First-principles data

Crystal & Symmetry & System & Theory & Result & observed \\
\hline
Ag2O3 & Fdd2 & - & r2SCANh+D4 & computed Eg^dir 1.617 eV & - \\
InGaP2 & Pmn2_1 & (100) face, 8.0 Å film & DFT-PBEsol & computed Eg^dir 1.344 eV & bulk InGaP2 (alloy, F-43m): band gap = 1.9 eV (295 K) \\
AgCu2AuSn2 & I4mm & (100) surface, 6.3 Å film & PBE+D3 & work function 4.42 eV & - \\
PtNiGeSi & Pmn2_1 & (100) face, 3.6 Å film & DFT (r2SCAN) & work function 4.97 eV & - \\
NaLuS2 & R-3m & neutral S-site vacancy, 28-atom cell & PBE0@PBE & computed max. energy gap near EF 2.240 eV; computed energy of the lowest unoccupied state relative to the highest occupied state 1.861 eV & - \\
lautite (CuAsS) & - & (001) face, 8.1 Å film & DFT-PBEsol & work function 4.92 eV & - \\
TiOCl & Pmmn & two-dimensional crystal, 1 layer & DFT (r2SCAN) & N(E) within ~0.2 eV of EF 0.512 states/eV per atom & - \\
sphalerite (ZnS) & - & (110) face, 7.7 Å film & HSE06@PBE & computed band gap 3.53 eV & bulk ZnS (cubic, F-43m): band gap = 3.68 eV (298 K) \\